Simulation summary

## BePb3S4 (P-43m, #215)
MACE-MPA-0 (machine-learned potential) results
V/N: 29 Å³ per atom

## CrNi4 (I4/m)
MACE-MPA-0 (machine-learned potential) results
V/N: 11 Å³ per atom

## MoGa2SbO8 (Cmmm, #65)
DFT (PBEsol) results
remark: not the ground state; doubtful
V/N: 11 Å³ per atom

## Ga2PAs (Pmc21)
hybrid DFT (HSE06) results
V/N: 22 Å³ per atom

## Cd4Se3S (Amm2, #38)
DFT (r2SCAN) results
V/N: 29 Å³ per atom

## RuPt8 (I4/mmm)
vdW-DF2 results
remark: doubtful: the cells may be in different spin or electronic states, so their differences needn't come from the stated change
V/N: 17 Å³ per atom

## FeCo4Pt5 (Pmmm)
DFT (r2SCAN) results
V/N: 13 Å³ per atom

## MgInAl (P4/nmm)
SevenNet-0 (machine-learned potential) results
remark: doubtful: it relaxed to a cell whose proportions differ from the given one's by over 8%
V/N: 22 Å³ per atom

## GaAl4InP3Sb3 (Pm, #6)
DFT (r2SCAN) results
V/N: 25 Å³ per atom

## TiSn2TaSe8 (P2/m)
rev-vdW-DF2 results
V/N: 25 Å³ per atom

## antifluorite rubidium oxide
PET-OMat-S (machine-learned potential) results
V/N: 27 Å³ per atom
expt.: volume 25.52 Å³/atom (diffraction)

## Bi3O4Cl (P4/mmm)
DFT (PBEsol) results
V/N: 17 Å³ per atom
expt.: Bi3O4Cl (C2/c): volume 18.66 Å³/atom (293 K, diffraction)

## AgZn2AlS4 (I-42m, #121)
r²SCAN-L results
V/N: 20 Å³ per atom

## In3Bi3Te2Se4 (P1, #1)
hybrid DFT (HSE06) results
V/N: 32 Å³ per atom

## zinc metavanadate (Amm2, #38)
DFT (PBEsol) results
V/N: 15 Å³ per atom
expt.: ZnV2O6 (C2): volume 11.07 Å³/atom (diffraction)

## Si2C (P2/m)
MACE-MPA-0 (machine-learned potential) results
V/N: 13 Å³ per atom

## NiPtBi3 (P2_1/m, #11)
DFT (LDA) results
V/N: 23 Å³ per atom

## LaFeGe2 (P2_1/m, #11)
DFT (PBEsol) results
V/N: 19 Å³ per atom

## In2AlSb3 (Imm2, #44)
PET-OMat-S (machine-learned potential) results
V/N: 34 Å³ per atom

## CoS2Cl2 (C2/m)
DFT (r2SCAN) results
V/N: 21 Å³ per atom

## K2CuAgHf2S6 (Amm2, #38)
DFT (PBEsol) results
V/N: 21 Å³ per atom

## Co3Cu4 (R3)
EAM (force field) results
V/N: 11 Å³ per atom

## Nb2FeZn (Cmmm, #65)
DFT (r2SCAN) results
V/N: 15 Å³ per atom

## La6CuAuAl6Si4 (P-62m, #189)
PET-OMat-S (machine-learned potential) results
V/N: 22 Å³ per atom